AlB2-type magnesium diboride by BEEF-vdW → mean atomic volume 9.7 Å³/atom [observed: volume = 9.68 Å³/atom (diffraction)]
rock salt strontium monoxide [Fm-3m] by vdW-DF-cx → mean atomic volume 16.9 Å³/atom [observed: volume = 17.18 Å³/atom (diffraction)]
C15 YFe2 by rVV10 → mean atomic volume 16.1 Å³/atom
NbSbO4 [Pna21] by r²SCAN+rVV10 → mean atomic volume 13.4 Å³/atom [observed: volume = 13.47 Å³/atom (diffraction)]
1T-vanadium(IV) selenide by r²SCAN+rVV10 → mean atomic volume 20.5 Å³/atom
3R-LaCuO2 by PBE → mean atomic volume 18.4 Å³/atom [observed: volume = 18.10 Å³/atom (diffraction)]
YAB (yttrium aluminium borate) [R32] by r²SCAN+rVV10 → mean atomic volume 8.9 Å³/atom [observed: volume = 9.03 Å³/atom (diffraction)]
hcp thulium [P63/mmc] by optB86b-vdW → mean atomic volume 29.2 Å³/atom [observed: volume = 30.27 Å³/atom (diffraction)]
ytterbium hexaboride [Pm-3m] by LDA → mean atomic volume 9.6 Å³/atom
perovskite potassium trifluorocuprate(II) [I4/mcm] by HSE06 → mean atomic volume 13.8 Å³/atom [observed: volume = 13.48 Å³/atom (diffraction)]
natisite-type Li2TiGeO5 by r²SCAN+rVV10 → mean atomic volume 10.6 Å³/atom
ceria (ceric oxide) [Fm-3m] by PBEsol → mean atomic volume 13.1 Å³/atom [observed: volume = 13.18 Å³/atom (298 K, diffraction)]
YbCd6 [I23] by HSEsol → mean atomic volume 22.2 Å³/atom [observed: volume = 22.76 Å³/atom (diffraction)]
Bi12GeO20 [I23] by RPBE → mean atomic volume 17.6 Å³/atom [observed: volume = 15.82 Å³/atom (diffraction)]
Ba2CuTeO6 [C2/m] by r2SCAN → mean atomic volume 14.2 Å³/atom [observed: Ba2CuTeO6 (I4/m): volume = 13.50 Å³/atom (diffraction)]
rhombohedral lanthanum aluminium oxide [R-3c] by HSEsol → mean atomic volume 10.6 Å³/atom [observed: volume = 10.85 Å³/atom (diffraction)]